First-principles data

formula  space group  case  expt.  method  remark  result
tetragonal TlInSe2  I4/mcm  -  a = 8.084, c = 6.844 Å (TlSe type, 298 K, X-ray powder diffraction)  HSEsol  -  lattice constant a 8.014 angstrom; lattice constant c 6.810 angstrom
BaCuSeF  P4/nmm  -  -  PBE  -  atomic volume 20.9 A^3/atom
triclinic copper tungstate  -  -  -  r2SCANh  -  rigidity modulus μ of the isotropic aggregate 59.5 GPa; E<sub>iso</sub> 154 GPa; orientation-averaged Poisson's ratio 0.291; stiffness matrix element C11 201 GPa; stiffness matrix element C12 112 GPa; stiffness matrix element C13 111 GPa
tetragonal dimanganese antimonide  -  -  a = 4.08, c = 6.56 Å (Cu2Sb type)  MS2  -  lattice constant a 3.905 angstrom; lattice constant c 6.416 angstrom
L21 Co<sub>2</sub>FeSi  -  -  a = 5.64 Å (L2_1 Heusler, powder X-ray diffraction)  vdW-DF-cx  -  lattice constant a 5.567 angstrom
Nb<sub>5</sub>Ga<sub>3</sub>  I4/mcm  -  a = 10.32, c = 5.06 Å (W5Si3 type)  r2SCAN-L  -  lattice constant a 10.321 angstrom; lattice constant c 5.071 angstrom
filled skutterudite CeP12Ru4  -  -  -  revTPSS  -  m<sub>spin</sub>(Ce) 0.00 μB
diamond (carbon)  -  -  zone-centre TO phonon = 1332.4 cm⁻¹ (diamond, single crystal, TO and LO degenerate, Raman scattering), zone-centre LO phonon = 1332 cm⁻¹ (diamond)  r2SCAN+D4  -  TO phonon wavenumber at the Brillouin zone centre 1330 cm^-1; LO(Γ) frequency 1330 cm^-1
Ag<sub>7</sub>PbP<sub>3</sub>S<sub>12</sub>  P2<sub>1</sub>/c  -  -  B3LYP  it relaxed far from the starting structure  lattice constant a 11.175 angstrom; cell length b 10.472 angstrom; lattice constant c 22.582 angstrom; lattice parameter β 119.89 °
β-gallium(II) sulfide  P6<sub>3</sub>/mmc  -  Debye temperature = 215 K (hexagonal)  vdW-DF3-opt2  -  longitudinal sound speed c<sub>l</sub> 4.09 km s⁻¹; transverse sound speed c<sub>T</sub> 2.40 km s⁻¹; Debye temperature θ<sub>D</sub> 264 K
RbBa2P5O15  Pc  -  -  BEEF-vdW  -  formation enthalpy -2.48 eV atom⁻¹
Cs<sub>2</sub>Hg<sub>3</sub>S<sub>4</sub>  Ibam  on the r2SCAN+rVV10 structure  band gap = 2.81 eV (direct)  HSE06 with spin-orbit coupling  -  theoretical band-gap energy 2.89 eV
AlVTe<sub>2</sub>O<sub>8</sub>  P2<sub>1</sub>/c  -  band gap = 2.9 eV (UV-vis diffuse reflectance)  r2SCAN  -  theoretical band-gap energy 3.04 eV
dreyerite (bismuth vanadate)  -  -  -  r2SCANh  -  rigidity modulus μ of the isotropic aggregate 38.9 GPa; E<sub>iso</sub> 106 GPa; orientation-averaged Poisson's ratio 0.362; stiffness matrix element C11 210 GPa; stiffness matrix element C12 48.8 GPa; stiffness matrix element C13 93.8 GPa
chalcopyrite cadmium silicon arsenide  -  -  electronic permittivity = 11.6 (in the basal plane)  r2SCAN  -  high-frequency dielectric constant ε<sub>∞</sub> 11.4
xenotime ytterbium phosphate  -  -  -  r2SCANh  -  theoretical band-gap energy 3.17 eV
Pb<sub>5</sub>Ge<sub>3</sub>O<sub>11</sub> (lead germanate)  P3  -  volume = 16.95 Å³/atom (298 K, diffraction)  rVV10  -  atomic volume 17.6 A^3/atom
InAs (indium arsenide)  -  -  formation enthalpy = -58.6 kJ/mol, or -0.304 eV/atom (298 K)  LAK  -  formation enthalpy -0.45 eV atom⁻¹
tetragonal potassium bifluoride  -  -  formation enthalpy = -927.8 kJ/mol (298.15 K, evaluated thermochemical table)  PET-OMATPES (a learned potential that was trained on r2SCAN), at its own relaxed structure and not DFT's  -  formation enthalpy -2.46 eV atom⁻¹
ReB<sub>4</sub> (rhenium tetraboride)  P6<sub>3</sub>/mmc  -  -  revPBE+D3  -  stiffness matrix element C33 1072 GPa; stiffness matrix element C44 195 GPa; stiffness matrix element C66 238 GPa
rutile MgF2  P42/mnm  -  volume = 10.88 Å³/atom (diffraction)  BEEF-vdW  -  atomic volume 11.6 A^3/atom
tetragonal lead titanate  P4mm  -  volume = 12.63 Å³/atom (diffraction)  PBE0  -  atomic volume 13.5 A^3/atom
LuNiC<sub>2</sub>  Amm2  -  -  vdW-DF2  -  atomic volume 12.5 A^3/atom
yttrium gallium garnet (Y<sub>3</sub>Ga<sub>5</sub>O<sub>12</sub>)  -  -  volume = 11.55 Å³/atom (diffraction)  HSEsol  -  atomic volume 11.3 A^3/atom